First-principles data

formula	space group	case	method	result	lab value
K2LiAlP2	Ibam	Na substituting for Li, 1 in 4	HSE06	calculated max. energy gap near EF 2.616 eV; calculated E_gap (HOMO-LUMO) 2.616 eV	-
CdI2	-	freestanding sheet	PBEsol	calculated max. energy gap near EF 2.450 eV; calculated E_gap (HOMO-LUMO) 2.450 eV	-
Zr2Sn3S7Se3	P1, no. 1	Sb replacing Zr (next to 6 S), 1 of 4 replaced	r²SCAN+D3(BJ)-ATM	calculated max. energy gap near EF 0.296 eV; calculated E_gap (HOMO-LUMO) 0.000 eV	-
Sr2ZrSnO6	P21/c, no. 14	-	r²SCAN+rVV10	calculated max. energy gap near EF 4.860 eV; calculated E_gap (HOMO-LUMO) 4.860 eV	-
Mg2ZnS2Se	Cmc21	-	r²SCAN+D4	calculated max. energy gap near EF 3.345 eV; calculated E_gap (HOMO-LUMO) 3.345 eV	-
palmierite-type Ba3V2O8	-	P replacing O (5-fold site), with 3.12% phosphorus	r²SCAN0	calculated max. energy gap near EF 2.715 eV; calculated E_gap (HOMO-LUMO) 2.715 eV; total magnetic moment per cell 1 μ_B; maximum local spin moment 0.430 μ_B	undoped Ba3V2O8 (R-3m): band gap = 3.8 eV (powder, diffuse reflectance)
In6AlSb7	Cm, no. 8	Sn replacing In (site 4 of 6), 1 of 18 replaced	HSE06	calculated max. energy gap near EF 0.237 eV; calculated E_gap (HOMO-LUMO) 0.000 eV	-
Mg3ZnO4	P-43m, no. 215	neutral O-site vacancy, calculated in a cell of 32 atoms	LDA	calculated max. energy gap near EF 2.247 eV; calculated E_gap (HOMO-LUMO) 2.247 eV	-
Hf2PtS6	P-3m1	-	HSE06+D3(BJ)	calculated max. energy gap near EF 1.123 eV; calculated E_gap (HOMO-LUMO) 1.123 eV	-
Ti3SiO8	Pm	-	GW (G0W0@PBEsol)	calculated max. energy gap near EF 4.971 eV; calculated E_gap (HOMO-LUMO) 4.971 eV	-
Cu3PS4	I-42m, no. 121	As replacing P, 1 of 4 replaced	RS-DDH	calculated max. energy gap near EF 1.273 eV; calculated E_gap (HOMO-LUMO) 1.273 eV	-
ScAgSn2Se4	P2/m, no. 10	neutral Sn-on-Sc antisite defect, calculated in a cell of 32 atoms	r2SCAN	calculated max. energy gap near EF 0.487 eV; calculated E_gap (HOMO-LUMO) 0.000 eV	-